CoNiSi4 [R-3m] was studied in r²SCAN, where its a equals 3.766 Å, its c equals 37.06 Å, its ρ_calc equals 5.032 g/cm^3 and its average distance from each atom to its closest neighbor equals 2.279 Å.
Within GGA-PBEsol, Cd4S3Se [Pmm2] is found to have a volume per atom of 25.6 Å³ per atom.
Na2PtH4 [I4/mmm] (+1.5% biaxial strain parallel to (100)) was studied in GGA-PBEsol, where its elastic strain energy equals 0.810 meV atom⁻¹ and its mean biaxial stress (tension positive) equals 0.820 GPa.
Within revPBE, CsCl-type ScAl (+2.4% biaxial strain parallel to (001)) is found to have an electronic density of states near the Fermi level (within about 0.2 eV) of 0.416 states/eV per atom and an average Fermi velocity of 4.490 10⁵ m/s.
Within SevenNet-l3i5 (machine-learned potential), Bi2CSe [Cm] (remark: doubtful: this method may have relaxed the cell to another structure than the given one) is found to have a B_0 of 112 GPa.
SbNbO4 [P-4m2] was studied in GGA-PBEsol, where its electronic density of states near the Fermi level (within about 0.2 eV) equals 0.209 states/eV per atom.
HFeSe2 [Pnnm] (+4.5% biaxial strain parallel to (100)) was studied in r2SCAN+rVV10, where its net magnetization equals 0.25 Bohr magnetons per atom.
In experiments on InGaO3 (P63/mmc), the volume is 11.42 Å³/atom (diffraction). InGaO3 [R-3c] was studied in GGA-PBE, where its volume per atom equals 11.2 Å³ per atom.